{"compound": "W₂MnPd₉", "space_group": "P4/mmm", "method": "PET-OMat-S (machine-learned potential)", "volume [Å³ per atom]": 15.2}
{"compound": "indium antimonide-I", "method": "SG4", "volume [Å³ per atom]": 34.6, "measured": "volume 33.98 Å³/atom (diffraction)"}
{"compound": "TlPbSbBr₆", "space_group": "P312", "method": "HSE06", "volume [Å³ per atom]": 39.9}
{"compound": "FeCoB2", "space_group": "Amm2", "method": "PBEsol", "volume [Å³ per atom]": 7.7}
{"compound": "In₄CuO₇", "space_group": "C2/m", "system": "at 8 GPa", "method": "PBEsol", "volume [Å³ per atom]": 11.4}
{"compound": "InYAl", "space_group": "P-62m", "method": "r²SCAN", "volume [Å³ per atom]": 23.4}
{"compound": "Cs₂Rh₂NiS₄", "space_group": "Cmme", "system": "-1.6% biaxial strain in the (001) plane", "method": "HSE06", "volume [Å³ per atom]": 25.2}
{"compound": "Ni₂AgS₄", "space_group": "P2/m", "system": "at 3 GPa", "method": "PET-OMAD-S (machine-learned potential)", "volume [Å³ per atom]": 15.9}
{"compound": "Mo₃S₂Te₄", "space_group": "P3m1", "system": "at 3 GPa", "method": "HSE06+D3(BJ)", "volume [Å³ per atom]": 20.3}
{"compound": "BaMgIn3", "space_group": "I-4m2", "system": "-1.5% uniaxial strain along [100]", "method": "SevenNet-0 (machine-learned potential)", "volume [Å³ per atom]": 30.5}
{"compound": "ZrIrSb", "space_group": "P-62m", "method": "PET-MAD-S 1.6 (machine-learned potential)", "volume [Å³ per atom]": 19.4}
{"compound": "NiAg₅In₄", "space_group": "C2/m", "method": "r²SCAN", "volume [Å³ per atom]": 20.5}